Crystal & Symmetry & System & experiment & Theory & Remark & Result \\
\hline
chalcopyrite lithium thioindate & I-42d & - & LiInS2 (Pna21): band gap 3.56 eV (295 K, optical transmittance) & r²SCAN+rVV10 & - & calculated band gap 2.69 eV \\
Mg2ZnO3 & P-6m2 & +2% (0001) biaxial strain & - & rigid-ion Morse (force field) & - & volume 11.4 A^3/atom \\
Zr3Sc3Ru2Rh4 & I4/mmm & - & - & hybrid DFT (HSE06) & - & electronic density of states near the Fermi level (within about 0.4 eV) 0.347 states/eV per atom \\
Lu2IrNi3 & R-3m & - & - & r²SCAN-L & - & electronic density of states near the Fermi level (within about 0.2 eV) 0.907 states/eV per atom \\
SrCaMg4Al2Sn2 & Amm2 & - & - & hybrid DFT (HSE06) & - & calculated band gap 0.00 eV \\
ZrZnGa2 & P4/mmm & - & - & DFT (r2SCAN) & - & mass density 7.441 g/cc; avg. NN distance rNN 2.850 Å; a-axis length 4.067 Å; c-axis lattice parameter 3.994 Å; average distance from the Zr site to its 12 nearest neighbors 2.859 Å \\
Nb2Pd & I4/mcm & biaxially strained by -2.4% in the (001) plane, cell otherwise fixed & - & MACE-MPA-0 (machine-learned potential) & without LO-TO splitting & highest optical phonon frequency at Γ 298 cm^-1 \\
Ba2CuZn & R3m & - & - & DFT (LDA) & - & electronic density of states near the Fermi level (within about 0.2 eV) 0.823 states/eV per atom; average vF 4.042 10⁵ m/s \\